DFT results

Within DFT-PBE, Mg1 S2(11-20) surface (No. 166) (4.0 Å film) is found to have a conduction band minimum below the vacuum level of 4.03 eV. A 2D sheet of Ga1 In1 S1 Se1 (No. 160) (4 layers) was studied in PBE+D3(BJ), where its calculated electronic band gap equals 0.44 eV. Hf1 Ni2 Sb1(10-10) surface (No. 194) (10.8 Å film) was studied in DFT-PBEsol, where its WF equals 3.90 eV. The (11-20) surface of Cd2STe (P3m1) (4.3 Å film) was studied in DFT (LDA), where its mean nearest-neighbor separation equals 2.502 Å, its z_max − z_min of the slab's atomic positions equals 3.065 Å and its separation of the closest pair of atoms equals 2.427 Å. Within PBE+D3(BJ), Bi substituting for Te (6-fold site) in In2Te3 (R-3m) (1 in 21) is found to have a lattice parameter a of 4.285 Å, an average nearest-neighbor distance at the 6-coordinate dopant site of 3.134 Å and a change in cell volume per atom of -0.028 %. Within DFT-PBE, Br1 F1 Na2(110) surface (No. 123) (8.4 Å film) is found to have a mean nearest-neighbor separation of 2.528 Å, a z_max − z_min of the slab's atomic positions of 6.261 Å and a separation of the closest pair of atoms of 2.244 Å. Al3 Ga3 La2 Pd4 (No. 191) was studied in PET-MAD-S 1.6 (machine-learned potential), where its ΔHf equals -0.86 eV per atom. Within PBE+D3, the (11-20) surface of Al2AsSb (P3m1) (4.2 Å film) is found to have an ionisation energy of 5.50 eV. A sheet of SbOBr (P4/nmm) (1 layer) was studied in r²SCAN+rVV10, where its conduction band minimum below the vacuum level equals 4.96 eV. C49-TiSi2 was studied in DFT-PBE, where its density of states within about 0.4 eV of the Fermi energy equals 0.295 states/eV per atom. Within PW91, Pt1 Si1 Ti1(001) surface (No. 62) (14.8 Å film) is found to have a WF of 3.95 eV. Within DFT-r2SCAN, a film with its surfaces parallel to the (001) planes of Ag (about 10 Å thick) is found to have a WF of 4.15 eV. Within DFT-PBE, Si substituting for N (Si_N) (site 2 of 4) in ordered Sc0.25Al0.75N (No. 6) (6.25% Si) is found to have a total magnetization of the cell of 0.999 Bohr magnetons and a largest local spin magnetic moment μ_spin of 0.200 Bohr magnetons. As2 Ge1 Mg1 (No. 122) was studied in DFT-PBEsol, where its volume equals 24.7 Å3/atom. Within DFT-PBEsol, Au substituting for Zn (Au_Zn) in LiNbO3-type ZnTiO3 (1 in 8) is found to have a total magnetization of the cell of 1 Bohr magnetons and a largest local spin magnetic moment μ_spin of 0.456 Bohr magnetons. In1 Mg5(10-10) surface (No. 189) (14.4 Å film) was studied in DFT-PBEsol, where its WF equals 3.50 eV. Within DFT-PBE, rock salt YO(001) surface (12.1 Å film) is found to have a mean nearest-neighbor separation of 2.401 Å, a z_max − z_min of the slab's atomic positions of 9.803 Å and a separation of the closest pair of atoms of 2.388 Å. Within DFT-PBE, Cu3 Nb1 S1 Se3 (No. 160) is found to have a one-third of the trace of the high-frequency dielectric tensor of 7.105 and a static refractive index n(0) averaged over directions of 2.666. A neutral Mg vacancy (V_Mg) in Mg1 O3 Zn2 (No. 156) (under +0.75% of biaxial strain in the (0001) plane ({111} on the underlying cubic axes), 24-atom cell, from the pure elements) was studied in DFT-PBE, where its E_f equals 7.88 eV. Within DFT-PBE, a 2D sheet of Nb3 S8 Sn1 is found to have a WF of 5.53 eV. m-ZrO2(010) surface (10.5 Å film) was studied in DFT (LDA), where its ionisation energy equals 4.00 eV. B2 RuAl (Pm-3m) was studied in DFT-PBEsol, where its volume equals 13.2 Å3/atom. Experimentally, it has a volume of 13.39 Å³/atom (diffraction). Ge2 O8 Si1 Sn1 (No. 47) was studied in DFT-PBEsol, where its B0 equals 232 GPa. Within DFT (LDA), a neutral Li-on-Nb antisite (site 1 of 2) in NaLiNb2O6 (R3) (40-atom cell) is found to have a total magnetization of the cell of 4 Bohr magnetons and a largest local spin magnetic moment μ_spin of 0.649 Bohr magnetons. Within r²SCAN+rVV10, the neutral Li interstitial (Li_i) in willemite-II Si3N4 (No. 220) (28-atom cell, N-rich) (remark: doubtful: it includes the strain energy of another functional's geometry) is found to have an E_f of 4.75 eV. Within PBEsol0, the (100) face of anhydrite (CaSO4) (No. 63) (10.5 Å film) is found to have a conduction band minimum below the vacuum level of 0.95 eV. Se substituting for Br (Se_Br) in Br1 Cl1 N2 Th2 (No. 11) (1 in 4) was studied in DFT-r2SCAN, where its calculated largest spacing between adjacent energy levels near the Fermi level equals 2.481 eV and its calculated occupied-unoccupied gap equals 0.000 eV. wurtzite MgTe(11-20) surface (4.6 Å film) was studied in DFT (LDA), where its ionisation energy equals 6.13 eV. A 2D sheet of As1 B1 (No. 42) (4 layers) was studied in DFT (LDA), where its conduction band minimum below the vacuum level equals 4.50 eV. Cd3 Nb1(111) surface (No. 221) (12.2 Å film) was studied in DFT-r2SCAN, where its γ_surf equals 1.48 J m-2. Al2 Cu1 Ti1(100) surface (No. 44) (8.2 Å film) was studied in DFT-PBE, where its density of states within about 0.2 eV of the Fermi energy equals 0.881 states/eV per atom. B2 CoAl(110) surface (No. 221) (8.0 Å film) was studied in DFT-r2SCAN, where its density of states within about 0.2 eV of the Fermi energy equals 0.604 states/eV per atom.